* EuLiOTe (P4/nmm): r2SCAN meta-GGA (remark: the magnetic order is undecided) net magnetic moment μ 1.54 μ_B/atom
* Cu4Te4Ti (Amm2): r2SCAN meta-GGA maximum local magnetic moment 0.43 μ_B, saturation magnetisation μ_0M_s 0.02 T, absolute spin polarisation at the Fermi level 62 %, magnetic energy difference ΔE = E_other − E_FM (lowest-energy other order) 3 meV per magnetic atom
* K3N3W (C2/m): r2SCAN meta-GGA theoretical band gap 1.38 eV
* Be3HfNi2 (Cmmm), non-spin-polarized: r2SCAN meta-GGA ΔE_f -0.41 eV atom⁻¹
* Au3Zn (Pmmn): r2SCAN meta-GGA density ρ 16.37 g/cc, ΔE vs. competing phases 26 meV atom⁻¹, E_coh 3.06 eV atom⁻¹, density of states at the Fermi energy 0.26 per eV per atom
* F6IrNaTl2 (Fm-3m): r2SCAN with spin-orbit coupling r2SCAN VBM valley splitting 0.000 meV
* HfOsRuSi (F-43m): r2SCAN meta-GGA cell volume per atom 14.7 Å^3/atom
* tetragonal hafnium dioxide: r2SCAN meta-GGA density ρ 10.50 g/cc, ΔE vs. competing phases 48 meV atom⁻¹, E_coh 7.77 eV atom⁻¹; vs measured: HfO2 (monoclinic, P21/c): cohesive energy = 7.6959 eV per atom (0 K); HfO2 (phase not stated): density = 10.2 g/cm³
* CoFeHf2Sb2 (I-42d): DFT (PBE) net magnetic moment μ 0.17 μ_B/atom
* V2FePt3 (Cmmm): r2SCAN meta-GGA cell volume per atom 14.2 Å^3/atom
* F7Gd2Na (P-1): DFT (PBE) ΔE_f -3.77 eV atom⁻¹
* Ba4FeO5 (Pmmm): HSE06 hybrid DFT maximum local magnetic moment 3.42 μ_B, saturation magnetisation μ_0M_s 0.00 T, magnetic energy difference ΔE = E_other − E_FM (lowest-energy other order) -94 meV per magnetic atom
* SrMg2Pd2 (I4/mmm): r2SCAN meta-GGA net magnetic moment μ 0.00 μ_B/atom
* B2BaS6Zr (R-3): r2SCAN+rVV10 net magnetic moment μ 0.00 μ_B/atom
* OS2SiSr (P21): r2SCAN meta-GGA ΔE_f -2.14 eV atom⁻¹
* NaLi2YP2 (P-3m1): r2SCAN meta-GGA theoretical E_g^dir 1.74 eV
* AlMn3 (P21): r2SCAN meta-GGA ΔE_f -0.14 eV atom⁻¹
* As2BaZn2 (P-3m1): HSE06 hybrid DFT theoretical E_g^dir 1.09 eV
* CoMnSi2 (Pmn21): DFT (PBE) cell volume per atom 12.0 Å^3/atom
* NpPd2Ge2 (I4/mmm): DFT (PBE) maximum local magnetic moment 3.73 μ_B, saturation magnetisation μ_0M_s 0.00 T, absolute spin polarisation at the Fermi level 0.0 %, magnetic energy difference ΔE = E_other − E_FM (lowest-energy other order) -19 meV per magnetic atom
* NiO6Rb3 (C2/c): r2SCAN+U cell volume per atom 20.1 Å^3/atom
* AuO2Y (R-3m): r2SCAN meta-GGA ΔE_f -2.44 eV atom⁻¹
* TlAgHgTe2 (Pnma): r2SCAN+rVV10 net magnetic moment μ 0.00 μ_B/atom
* Be2Ni (Fd-3m): r2SCAN meta-GGA density ρ 5.12 g/cc, ΔE vs. competing phases 53 meV atom⁻¹, E_coh 4.38 eV atom⁻¹, density of states at the Fermi energy 0.61 per eV per atom
* F6HLi5 (C2): HSE06 hybrid DFT net magnetic moment μ 0.00 μ_B/atom
* NpF4 (neptunium tetrafluoride) (I422): TASK theoretical difference between the minimum direct gap and the fundamental gap with the TASK functional 0.17 eV
* PBr5 (phosphorus pentabromide) (P-43m): r2SCAN+D4 cell volume per atom 36.6 Å^3/atom; vs measured: PBr5 (Pbcm): volume = 32.83 Å³/atom (diffraction)
* SrMnAs2 (P21/m): r2SCAN meta-GGA density ρ 5.18 g/cc, ΔE vs. competing phases -11 meV atom⁻¹, E_coh 3.63 eV atom⁻¹, density of states at the Fermi energy 0.06 per eV per atom
* MnCo2H3 (Pmmm): r2SCAN meta-GGA density ρ 7.29 g/cc, E_coh 3.29 eV atom⁻¹, density of states at the Fermi energy 0.273 per eV per atom
* Na2ZrF6 (Fm-3m): HSE06 hybrid DFT theoretical band gap 8.08 eV
* IrLi4MgO6 (C2): r2SCAN meta-GGA maximum local magnetic moment 1.17 μ_B, saturation magnetisation μ_0M_s 0.00 T, magnetic energy difference ΔE = E_other − E_FM (lowest-energy other order) -34.6 meV per magnetic atom
* CrF6MnRb (F-43m): DFT (PBE) density ρ 3.73 g/cc, ΔE vs. competing phases 9 meV atom⁻¹, E_coh 4.36 eV atom⁻¹; vs measured: CrF6MnRb (cubic, Fd-3m): density = 3.768 g/cm³ (X-ray density)